Crystal & Space group & Case & Theory & Remark & Result & measured \\
\hline
Li$_4$Ti$_2$SiGeO$_{10}$ & P-4m2 & (001) biaxial strain, ε = +1.2% & DFT (PBEsol) & - & theoretical energy gap 3.41 eV & - \\
CaCdCoAs2 & I-4m2 & - & DFT (PBE) & - & heat of formation -0.27 eV per atom & - \\
Sn$_4$CSi$_3$ & Pmm2 & - & DFT (PBE) & - & heat of formation 0.42 eV per atom & - \\
delta-HfN & - & P = 3 GPa & SCAN & without LO-TO splitting & highest optical phonon frequency at Γ 499 cm⁻¹ & - \\
CoCu & Imma & - & DFT (PBEsol) & - & magnetization M 0.82 μB per atom & - \\
GdCo3B2 & P6/mmm & -1.5% uniaxial strain along [0001] & r2SCAN meta-GGA & - & magnetization M 1.33 μB per atom & unstrained GdCo3B2 (P6/mmm): saturation moment per atom = 1.07 μB \\
MoAg & Pm-3m & - & r2SCAN meta-GGA & doubtful & average electron speed at the Fermi level 4.305 10⁵ m/s & - \\
InAu7O4 & C2/m & - & DFT (PBE) & - & avg. NN distance at the Au site (2 neighbors) 2.064 Å & - \\
Ge$_5$Si$_3$ & P3m1 & +0.5% uniaxial deformation along [11-20] & HSE06 hybrid DFT & - & theoretical energy gap 0.83 eV & - \\
ScGa$_2$AlO$_6$ & R3 & - & DFT (PBEsol) & - & polycrystalline shear modulus in the Voigt-Reuss-Hill approximation 94.62 GPa; E$_{Hill}$ 246.5 GPa; C$_{11}$ 370.6 GPa; C$_{12}$ 173.3 GPa; C$_{13}$ 121.8 GPa & - \\
Mg4Ta2S9 & P-3c1 & - & TPSS & - & hole conductivity effective mass (directional harmonic mean) 0.580 mₑ & - \\
GaBP$_2$ & P3m1 & (0001) biaxial strain, ε = +0.5% & PET-OMat-S (machine-learned potential) & - & V/N 16.2 Å³ per atom & - \\
Ruddlesden-Popper Ba$_2$ZrO$_4$ & - & -3% uniaxial deformation along [110] & DFT (PBE) & - & mean lateral strain ε$_{lat}$ 0.878 % & - \\
YSc$_2$N$_3$ & I4/mmm & (001) biaxial strain, ε = +0.8% & PET-OMat-S (machine-learned potential) & without LO-TO splitting & highest optical phonon frequency at Γ 575 cm⁻¹ & - \\
Mn$_2$Co$_3$O$_8$ & Cmce & - & r2SCAN meta-GGA & - & maximum spin magnetic moment on a single atom 4.040 μ_B & - \\
GeSi2C2 & R3m & at 6 GPa & rev-vdW-DF2 & - & lattice parameter a 2.865 Å; unit cell dimension c 51.46 Å; ρ 4.163 g cm⁻³; average nearest-neighbour interatomic distance 1.891 Å; min. Si–1NN distance 1.798 Å; longest Si bond length in the first coordination shell 1.952 Å & - \\
Ga$_2$PAs & P3m1 & - & PBE0@PBE & - & theoretical energy gap 2.29 eV & GaP0.5As0.5 (alloy, F-43m): band gap = 2.05 eV \\
NaNbO$_2$ & P3m1 & - & DFT (PBE) & - & lattice parameter a 2.951 Å; unit cell dimension c 12.34 Å; ρ 5.277 g cm⁻³; average nearest-neighbour interatomic distance 2.169 Å; minimum pair distance r$_{min}$ around Nb sites 2.114 Å & - \\
Ta$_4$Ge$_3$C & P-43m & - & DFT (PBE) & - & theoretical energy gap 0.00 eV & - \\
SnOS & P213 & - & r2SCAN meta-GGA & - & bulk modulus B 115 GPa & - \\
Co$_3$Ni$_2$Si$_{10}$ & Immm & (100) biaxial strain, ε = -1% & DFT (PBE) & - & theoretical energy gap 0.00 eV & - \\
TaC & P63mc & - & PET-OMat-S (machine-learned potential) & - & bulk modulus B 217 GPa & TaC (Fm-3m): bulk modulus = 330 GPa (298 K, isothermal) \\
CuZnO$_2$ & C2/m & - & DFT (PBEsol) & - & heat of formation -0.87 eV per atom & - \\
CuInTe2 & C2/m & - & DFT (PBE) & - & V/N 25.2 Å³ per atom & CuInTe2 (I-42d): volume = 29.33 Å³/atom (diffraction) \\
LiBiO3 & R-3c & - & SevenNet-0 (machine-learned potential) & - & V/N 12.7 Å³ per atom & - \\
K$_2$TaBiS$_6$ & P4/mmm & lattice fixed to that of K$_2$TaNbS$_6$ & DFT (PBEsol) & doubtful & N(E) within ~0.2 eV of E$_F$ 0.441 states/eV per atom & - \\
2H-WSe2 & P63/mmc & -1.6% uniaxial strain along [1-100] & MACE-MPA-0+D3(BJ) (machine-learned potential) & - & frequency of the lowest Γ-point optical mode (negative values denote imaginary frequencies) 23.18 cm⁻¹ & - \\
KO3Br & R3m & +3% shear strain between [0001] and [11-20] & DFT (PBEsol) & without LO-TO splitting & highest optical phonon frequency at Γ 770 cm⁻¹ & - \\
Nb$_2$AsP & Cc & (001) biaxial strain, ε = -0.8% & r2SCAN meta-GGA & - & E$_{strain}$ 2.704 meV atom⁻¹; mean in-plane stress (negative in compression) -3.069 GPa & - \\
PtHg$_3$Se$_3$Te & P4/mmm & - & DFT (PBEsol) & - & V/N 22.4 Å³ per atom & - \\
hcp Co & P6$_3$/mmc & - & DFT (PBEsol) & - & ρ 9.476 g cm⁻³; average nearest-neighbour interatomic distance 2.435 Å; lattice parameter a 2.453 Å; unit cell dimension c 3.962 Å; avg. NN distance at the Co site (12 neighbors) 2.444 Å & density = 8.7 g/cm³ (293 K), a = 2.507, c = 4.069 Å (X-ray diffraction) \\
Cs2NaBiF6 & Fm-3m & on the lattice of Cs2CuBiF6 & PBEsol+D3(BJ) & - & theoretical direct band gap 5.264 eV & - \\